B<sub>4</sub>Fe<sub>2</sub>NiPd (space group Pm)
functional: DFT-PBEsol
crystal density: 8.016 g/cm3
mean nearest-neighbour (NN) spacing: 1.964 angstrom
length of lattice vector a: 4.005 angstrom
unit-cell parameter b: 3.067 angstrom
c: 5.399 angstrom
lattice parameter β (conventional cell): 91.40 degrees

PdSiV<sub>6</sub> (space group Pm-3)
functional: DFT-PBE
crystal density: 6.781 g/cm3
mean nearest-neighbour (NN) spacing: 2.411 angstrom
length of lattice vector a: 4.759 angstrom
mean bond length between the Pd site and its 12 nearest neighbours: 2.672 angstrom

CGe<sub>2</sub>Si<sub>2</sub>Ta (space group P3m1)
functional: DFT-PBEsol
crystal density: 6.108 g/cm3
mean nearest-neighbour (NN) spacing: 2.179 angstrom
length of lattice vector a: 3.734 angstrom
c: 8.878 angstrom
mean bond length between the Ta site and its 3 nearest neighbours: 2.156 angstrom

In (indium) (space group R-3m)
functional: DFT-PBEsol
crystal density: 7.430 g/cm3
mean nearest-neighbour (NN) spacing: 3.142 angstrom
length of lattice vector a: 3.515 angstrom
c: 7.196 angstrom
mean bond length between the In site and its 3 nearest neighbours: 3.142 angstrom
observed: In (face-centred tetragonal, I4/mmm): density = 7.3 g/cm³ (293 K)

Li<sub>2</sub>NbO<sub>6</sub>Sb (space group R-3)
functional: DFT-PBE
crystal density: 4.994 g/cm3
mean nearest-neighbour (NN) spacing: 1.987 angstrom
length of lattice vector a: 5.195 angstrom
c: 13.85 angstrom
mean bond length between the Sb site and its 6 nearest neighbours: 2.005 angstrom

IMnSbSe<sub>2</sub> (space group C2/m), spins antiparallel between neighbouring (001) planes
functional: DFT-r2SCAN
crystal density: 5.508 g/cm3
mean nearest-neighbour (NN) spacing: 2.691 angstrom

chalcopyrite CuInSe2 (space group I-42d)
functional: DFT-r2SCAN
crystal density: 5.680 g/cm3
mean nearest-neighbour (NN) spacing: 2.473 angstrom
length of lattice vector a: 5.804 angstrom
c: 11.67 angstrom
mean bond length between the Se site and its 4 nearest neighbours: 2.522 angstrom
observed: density = 5.77 g/cm³ (chalcopyrite), a = 5.785, c = 11.57 Å (chalcopyrite, 298 K)

PdNiSi (space group F-43m)
functional: DFT (LDA)
crystal density: 7.800 g/cm3
mean nearest-neighbour (NN) spacing: 2.373 angstrom
length of lattice vector a: 5.479 angstrom
mean bond length between the Pd site and its 4 nearest neighbours: 2.373 angstrom

TaO<sub>2</sub> (tantalum dioxide) (space group I4<sub>1</sub>/a)
functional: DFT-PBE
crystal density: 9.898 g/cm3
mean nearest-neighbour (NN) spacing: 1.985 angstrom
length of lattice vector a: 9.745 angstrom
c: 6.019 angstrom
mean bond length between the Ta site and its 6 nearest neighbours: 2.072 angstrom
observed: TaO2 (phase not stated): density = 10 g/cm³ (tetragonal)

CNTaV (space group P3m1)
functional: DFT-PBEsol
crystal density: 10.84 g/cm3
mean nearest-neighbour (NN) spacing: 2.128 angstrom
length of lattice vector a: 2.884 angstrom
c: 5.483 angstrom
mean bond length between the V site and its 6 nearest neighbours: 2.108 angstrom

PtS2 (space group P-3m1)
functional: PBE+D3(BJ)
crystal density: 8.337 g/cm3
mean nearest-neighbour (NN) spacing: 2.396 angstrom
length of lattice vector a: 3.584 angstrom
c: 4.641 angstrom
mean bond length between the S site and its 3 nearest neighbours: 2.396 angstrom
observed: density = 7.66 g/cm³ (hexagonal, powder), a = 3.55, c = 5.03 Å (CdI2 type (C6))

In4Ga4N3As5 (space group P3m1)
functional: DFT-PBE
crystal density: 5.529 g/cm3
mean nearest-neighbour (NN) spacing: 2.311 angstrom
length of lattice vector a: 4.006 angstrom
c: 24.95 angstrom
mean bond length between the N site and its 4 nearest neighbours: 2.243 angstrom

BaGa<sub>2</sub>O<sub>6</sub>Zr (space group P4/mmm)
functional: DFT-r2SCAN
crystal density: 6.784 g/cm3
mean nearest-neighbour (NN) spacing: 2.060 angstrom
length of lattice vector a: 3.835 angstrom
c: 7.722 angstrom
mean bond length between the Ga site and its 6 nearest neighbours: 1.936 angstrom

Cu<sub>3</sub>MgS<sub>3</sub>Se (space group Pm)
functional: DFT-PBE
crystal density: 4.079 g/cm3
mean nearest-neighbour (NN) spacing: 2.298 angstrom
length of lattice vector a: 6.360 angstrom
unit-cell parameter b: 3.780 angstrom
c: 6.607 angstrom
lattice parameter β (conventional cell): 91.01 degrees

Cl<sub>2</sub>Cu<sub>3</sub>O<sub>4</sub>Sr<sub>2</sub> (space group I4/mmm)
functional: DFT-PBEsol
crystal density: 4.468 g/cm3
mean nearest-neighbour (NN) spacing: 2.248 angstrom
length of lattice vector a: 5.420 angstrom
c: 12.67 angstrom
mean bond length between the Cl site and its 6 nearest neighbours: 3.090 angstrom
observed: a = 5.462, c = 12.591 Å (diffraction)

BInSb<sub>2</sub> (space group Cm)
functional: DFT-PBE
crystal density: 6.816 g/cm3
mean nearest-neighbour (NN) spacing: 2.342 angstrom
length of lattice vector a: 6.088 angstrom
unit-cell parameter b: 5.221 angstrom
c: 6.076 angstrom
lattice parameter β (conventional cell): 111.4 degrees

CO<sub>8</sub>Ti<sub>3</sub> (space group P3m1)
functional: DFT-PBE
crystal density: 1.944 g/cm3
mean nearest-neighbour (NN) spacing: 1.625 angstrom
length of lattice vector a: 5.466 angstrom
c: 9.365 angstrom
mean bond length between the C site and its 4 nearest neighbours: 1.407 angstrom

CaBaZr2O6 (space group P4mm)
functional: DFT-PBE
crystal density: 5.100 g/cm3
mean nearest-neighbour (NN) spacing: 2.178 angstrom
length of lattice vector a: 4.167 angstrom
c: 8.547 angstrom
shortest interatomic distance involving Zr: 1.991 angstrom

AuGaS<sub>2</sub> (space group P4/nmm)
functional: PBE+D3(BJ)
crystal density: 7.823 g/cm3
mean nearest-neighbour (NN) spacing: 2.512 angstrom
length of lattice vector a: 3.642 angstrom
c: 10.59 angstrom
mean bond length between the S site and its 6 nearest neighbours: 2.602 angstrom

Hf2SiN4 (space group I-42d)
functional: DFT-PBE
crystal density: 8.336 g/cm3
mean nearest-neighbour (NN) spacing: 1.849 angstrom
length of lattice vector a: 7.281 angstrom
c: 6.630 angstrom
mean bond length between the Hf site and its 4 nearest neighbours: 2.129 angstrom

GeO<sub>6</sub>Ti<sub>2</sub> (space group C222)
functional: DFT-PBE
crystal density: 2.519 g/cm3
mean nearest-neighbour (NN) spacing: 1.791 angstrom
length of lattice vector a: 5.708 angstrom
unit-cell parameter b: 9.793 angstrom
c: 6.235 angstrom
mean bond length between the Ti site and its 4 nearest neighbours: 1.818 angstrom

Se<sub>8</sub>Ta<sub>3</sub>W (space group Imm2)
functional: PBE+D3(BJ)
crystal density: 8.945 g/cm3
mean nearest-neighbour (NN) spacing: 2.574 angstrom
length of lattice vector a: 3.388 angstrom
unit-cell parameter b: 25.33 angstrom
c: 5.876 angstrom
mean bond length between the Ta site and its 6 nearest neighbours: 2.588 angstrom
observed: W0.25Ta0.75Se2 (alloy, CdCl2 type, R-3m): density = 8.79 g/cm³ (powder, X-ray density)

TaWB2 (space group R-3m)
functional: DFT-PBE
crystal density: 13.80 g/cm3
mean nearest-neighbour (NN) spacing: 2.254 angstrom
length of lattice vector a: 3.200 angstrom
c: 15.73 angstrom
mean bond length between the B site and its 6 nearest neighbours: 2.265 angstrom

O3-lithium manganese(III) oxide (space group R-3m)
functional: DFT-PBE
remark: not the ground state
crystal density: 4.176 g/cm3
mean nearest-neighbour (NN) spacing: 2.074 angstrom
length of lattice vector a: 2.981 angstrom
c: 14.55 angstrom
mean bond length between the Mn site and its 6 nearest neighbours: 2.041 angstrom
observed: LiMnO2 (orthorhombic, Pmmn): density = 4.2 g/cm³